Sb2AsSe [C2/m, No. 12] / MACE-MPA-0 (machine-learned potential) (remark: doubtful: it relaxed to a cell whose proportions differ from the given one's by over 8%) / V/N: 25.8 Å3/atom
BeAg2SnSe4 [I-4, No. 82] / HSE / V/N: 24.6 Å3/atom
Mg3ZnSeTe3 [Cm, No. 8], biaxial ε∥ = -0.75%, (100) plane / GGA-PBEsol / V/N: 29.9 Å3/atom
In2PbI6 [R3, No. 146] / r²SCAN / V/N: 43.0 Å3/atom
In5GaAs2P4 [C2, No. 5] / HISS / V/N: 25.1 Å3/atom
Au3NbSe4 [P-43m, No. 215] / SCAN / V/N: 26.5 Å3/atom
BaPdZn2 [R-3m] / r²SCAN / V/N: 24.1 Å3/atom
Ba2Mg2As2O [I4/mmm, No. 139] / r²SCAN0 / V/N: 23.4 Å3/atom
PdTeSe [P21/c], +1.6% uniaxial strain along [010] / rVV10 / V/N: 23.9 Å3/atom
Mg2ZrCu4Ge [P4/mmm, No. 123] / rVV10 / V/N: 16.0 Å3/atom
Sn2PbSi5 [P-42m, No. 111] / HISS / V/N: 25.2 Å3/atom
ordered Mg0.5Hg0.5Te [Pmn21, No. 31], at 1 gigapascals / PET-OMat-S (machine-learned potential) / V/N: 34.7 Å3/atom
SnSi6C2Ge5 [R3m, No. 160] / N12 / V/N: 18.4 Å3/atom
wurtzite beryllium telluride, biaxial ε∥ = +0.75%, (11-20) plane / HSE / V/N: 22.6 Å3/atom
Ni2SnO4 [Fd-3m, No. 227] / r²SCAN+rVV10 (remark: not the ground state) / V/N: 11.0 Å3/atom
Ba2AgPO6 [I4/m, No. 87] / GGA-PBEsol / V/N: 12.8 Å3/atom
Ti4ZnC2P [P-6m2, No. 187] / MACE-MPA-0 (machine-learned potential) / V/N: 13.1 Å3/atom
Be2Cd3S3Te2 [R3m, No. 160] / GGA-PBEsol / V/N: 23.7 Å3/atom
MgSr2Sb2 [P-3m1, No. 164] / PET-OMAD-S (machine-learned potential) / V/N: 33.4 Å3/atom
WNi2 [Immm, No. 71] / r²SCAN / V/N: 12.1 Å3/atom
Rh7Co [Fm-3m, No. 225] / HSE (remark: not the ground state) / V/N: 13.5 Å3/atom
WNi [Pmma, No. 51] / vdW-DF2 / V/N: 14.3 Å3/atom
zinc-blende manganese(II) oxide / MS1 / V/N: 13.6 Å3/atom [observed: MnO (Fm-3m): volume = 10.97 Å³/atom (diffraction)]
NaGeSb [P63mc, No. 186], biaxial ε∥ = +2%, (0001) plane / r²SCAN+SOC / V/N: 28.5 Å3/atom
Ba2OsH6 [Fm-3m, No. 225] / WC / V/N: 14.1 Å3/atom
TiCrRu5Ir [Amm2, No. 38] / HSE / V/N: 13.4 Å3/atom
ordered AlAs0.75Sb0.25 [P3m1, No. 156] / SG4 / V/N: 24.2 Å3/atom
LiNaNb2O6 [Pmm2, No. 25] / SevenNet-l3i5 (machine-learned potential) / V/N: 13.2 Å3/atom
In2Ga3N3As2 [R3m] / rev-vdW-DF2 / V/N: 18.0 Å3/atom
ScInAlN3 [P3m1, No. 156], biaxial ε∥ = -1%, (0001) plane / HSE / V/N: 10.5 Å3/atom
Y2ScMg [P4mm, No. 99] / LDA / V/N: 25.7 Å3/atom
Ca2GeSiN4 [I-4] / GGA-PBEsol / V/N: 12.4 Å3/atom